Simulation summary

We ran r²SCAN on a two-dimensional structure of tantalum carbosulfide and found that its work function is 5.61 eV.

When the (110) surface of Co (Fm-3m) (12.2 Å film) is calculated with GGA-PBEsol (remark: doubtful), the work function is 4.67 eV. In the lab, Co (fcc, Fm-3m) shows a work function of 5 eV.

We ran GGA-PBEsol on the (10-10) surface of W2Ta (P-3m1) (7.9 Å film) and found that its work function is 4.37 eV.

When a (11-20) slab of trigonal barium disilicide (P-3m1, #164) (10.1 Å film) is calculated with r²SCAN, the work function is 3.08 eV.

We ran GGA-PBE on a (100) film of In3PAsSb (about 9 Å thick ({100} on the underlying tetragonal axes), with N for the outermost As) and found that its work function is 4.74 eV.

We ran AM05 on a (0 1 0) slab of orthorhombic Nb-Mo compound NbMo (Cmmm, #65) (13.8 Å film) and found that its work function is 4.15 eV.

We ran GGA-PBEsol on a (0 0 1) slab of cubic tantalum monocarbide (17.9 Å film) and found that its work function is 3.76 eV. Experiment gives it a work function of 4.3 eV ((001) face, experiment quoted from Aizawa).

When a film with its surfaces parallel to the (010) planes of tantalum titanium silicide (TaTiSi2) (about 10 Å thick (on the ordered crystal's own axes), with Nb for the outermost Ta) is calculated with DFT-LDA, the work function is 4.28 eV.

We ran DFT-LDA on a (1 1 0) slab of orthorhombic molybdenum tetraboride (Immm, #71) (5.1 Å film) and found that its work function is 5.22 eV.

We ran DFT-LDA on the (100) surface of IrPtSi2 (Pmn21) (3.5 Å film) and found that its work function is 4.82 eV.

When a (1 1 0) slab of tetragonal WMoGeSi3 (P4mm, #99) (6.8 Å film) is calculated with GGA-PBEsol, the work function is 4.38 eV.

We ran r²SCAN on a (1 0 0) slab of monoclinic cobalt nickel silicide (CoNiSi4) (C2/m, #12) (6.2 Å film) and found that its work function is 5.11 eV.

We ran GGA-PBE on the (100) surface of Au3In (Pmmn) (9.4 Å film) and found that its work function is 4.90 eV.

When a (1 0 1) slab of tetragonal barium chromium arsenide (BaCr2As2) (I4/mmm, #139) (3.8 Å film) is calculated with GGA-PBEsol (remark: not the ground state), the work function is 3.90 eV.

We ran GGA-PBE on a (0 1 0) slab of orthorhombic hafnium titanium silicide (HfTiSi4) (Amm2, #38) (5.4 Å film) and found that its work function is 4.50 eV.

We ran r2SCAN+rVV10 on a two-dimensional structure of monoclinic W2HfMoS4Se4 (Pm, #6) (1 layer) (remark: doubtful) and found that its work function is 5.81 eV.